Calculated properties

HSE06 gives Cd2MgGe3As6 (space group C2, #5) an E_f of -0.2 eV per atom.
EV93 gives RhLiSe2 (space group P-3m1, #164) a computed min. direct gap of 0.825 eV.
HSE06 predicts that MnOsAl (space group P4/nmm) (+1% uniaxial strain along [100]) (remark: without LO-TO splitting) has a top zone-centre optical mode of 401 cm^-1.
HISS gives Ca2Au4ZnGaIn2 (space group C222) (on the lattice of Ba2Au4ZnGaIn2) an electronic density of states near the Fermi level (within about 0.2 eV) of 0.439 states/eV per atom.
evGW0@r²SCAN gives ordered Si0.5Sn0.5 (space group P6_3mc, #186) a computed min. direct gap of 1.018 eV.
r²SCAN+rVV10 predicts that delafossite PdCoO2 (space group R-3m) (at 5 GPa) (remark: doubtful) has a c-axis Drude plasma frequency of 0.242 eV. Experimentally, PdCoO2 (R-3m) at ambient pressure has a plasma energy of 0.285 eV (single crystal, along c, 295 K, polarized reflectance).
r2SCAN gives ordered In0.5Ga0.5As0.25P0.75 (space group R3m, #160) (at 1 gigapascals) a relative change in volume ΔV/V_0 of -1.446 %.
PBEsol predicts that Pt2Nb (space group Immm, #71) ((001) plane strained biaxially by -0.8%) has an electronic density of states near the Fermi level (within about 0.2 eV) of 0.510 states/eV per atom, a mean Fermi speed of 6.446 10⁵ m/s, an energy relative to the unstrained structure of 3.229 meV atom⁻¹ and a mean in-plane stress σ_∥ (positive = tensile) of -4.281 GPa.
PET-OMat-S (machine-learned potential) gives CuPdHfSi2 (space group I-4m2, #119) a cell volume per atom of 15 Å³/atom.
PET-MAD-S 1.6 (machine-learned potential) predicts that K2TeBr4 (space group I4/mmm, #139) has a bulk modulus of 12 GPa.
HSE06+BSE predicts that HgYO6I (space group P312, #149) has an exciton binding energy (lowest direct state) of 0.735 eV.
r2SCAN gives GaY3O6 (space group Cmc2_1, #36) (at 8 gigapascals) a lowest zone-center optical phonon frequency (negative if imaginary) of 95.74 cm^-1.
r2SCAN predicts that Al2CuIr (space group P-6m2, #187) (at the lattice parameters of NiCuAl2) (remark: without LO-TO splitting) has a top zone-centre optical mode of 401 cm^-1.
TM gives Ru3Sc3BP2 (space group P-62m, #189) a computed band gap E_g of 0.0 eV.
HSE06 predicts that In2S2Te (space group Cc, #9) has an E_f of -0.6 eV per atom.
LDA predicts that GaTlCu2Se4 (space group I-42m, #121) (remark: without LO-TO splitting) has a top zone-centre optical mode of 258 cm^-1.
HSE06 gives ordered Sn0.2Ge0.8 (space group R3m, #160) (at 3 gigapascals) a cell volume per atom of 24 Å³/atom.
r2SCAN gives BaLaNO (space group R3m) (+1% biaxial strain in the (10-10) plane) a lowest zone-center optical phonon frequency (negative if imaginary) of 53.71 cm^-1.
HISS predicts that TlTbSe2 (space group R-3m, #166) has a magnetization M of 1.5 μB per atom.
MACE-MPA-0 (machine-learned potential) predicts that KCsAsH (space group P3m1, #156) has a bulk modulus of 10 GPa.
vdW-DF-cx gives ZnCu2SiS2Te2 (space group C2, #5) a m_e* of 0.13 m_e.
HSE06 predicts that ordered Cd0.2Hg0.4Zn0.4Se (space group I-4m2, #119) ((001) plane strained biaxially by +2%) has a computed min. direct gap of 0.969 eV.
HSE12s gives CuNi2Hf (space group I-4m2, #119) an electronic density of states near the Fermi level (within about 0.2 eV) of 0.204 states/eV per atom and a mean Fermi speed of 7.931 10⁵ m/s.
LDA predicts that CuMnNi2 (space group C2/c, #15) (remark: not the ground state) has a magnetization M of 1.1 μB per atom.